formula & symmetry & case & functional & theoretical band gap [eV] & measured \\
\hline
tetragonal MgZrF6 & P4/mmm & - & PBE0 & 2.59 & - \\
monoclinic AgZnAlSe3 & Cm & Cm configuration, 71% heteroatomic pairs & DSH & 2.08 & - \\
monoclinic GaBi & P2/m & - & WC & 0.00 & - \\
orthorhombic AgCNS & - & +1% axial strain in the [001] direction & GW (G₀W₀@r2SCAN) & 3.89 & AgCNS (C2/c): band gap 3.4 eV (powder, nanostructure, diffuse reflectance) \\
monoclinic Ta3VN5 & Cm & - & DFT (r2SCAN) & 0.00 & - \\
InYAl2N4 & P3m1 & +3% biaxial strain in the (0001) plane & M06-2X & 5.10 & - \\
orthorhombic PbGe2SeTe2 & Immm & - & DFT-LDA & 0.38 & - \\
LaIrAg & Imma & - & DFT (r2SCAN) & 0.00 & - \\
wurtz-stannite MgCu2SiSe4 & - & -0.5% axial strain in the [010] direction & hybrid DFT (HSE06) & 2.16 & - \\
cubic Cr2Ru & Fd-3m & - & WC & 0.00 & - \\
tetragonal Ag2PdAuSn2 & P4/nmm & - & DFT (r2SCAN) & 0.00 & - \\
orthorhombic TlNbF8 & Amm2 & - & DFT (r2SCAN) & 2.24 & - \\
monoclinic Pd2PtHg2O8 & C2/m & - & hybrid DFT (HSE06) & 2.16 & - \\
tetragonal Ti4CrN4 & I4/m & biaxial ε_∥ = +1.2%, (001) plane & HISS & 0.00 & - \\
γ-SeO2 & Pmc2_1 & [001], [100] shear strain component = +5.4% & B1WC & 4.95 & - \\
cubic Sn3P4 & P-43m & - & hybrid DFT (HSE06) & 1.52 & - \\
MgSe & P63/mmc & - & TASK & 4.25 & MgSe (zincblende, F-43m): band gap 4.0 eV \\
monoclinic Mn4P3 & C2/m & - & HISS & 0.00 & - \\
Cu3AgTiTe4 & I222 & -1.6% biaxial strain in the (001) plane & hybrid DFT (HSE06) & 1.43 & - \\
tetragonal Hf2SnGeO8 & I-4m2 & [110], [001] shear strain component = +0.75% & vdW-DF2 & 3.24 & - \\
trigonal S & P3_221 & +0.5% axial strain in the [0001] direction & HSE06+D3 & 3.39 & unstrained S (native sulfur, Fddd): band gap 2.6 eV (approximate) \\
rhombohedral InSbO2 & R-3m & - & hybrid DFT (HSE06) & 0.00 & - \\
Ga3B3As4Bi2 & P3m1 & - & TASK & 0.00 & - \\
Ga7N3As4 & R3m & at 16 GPa & TM & 0.00 & - \\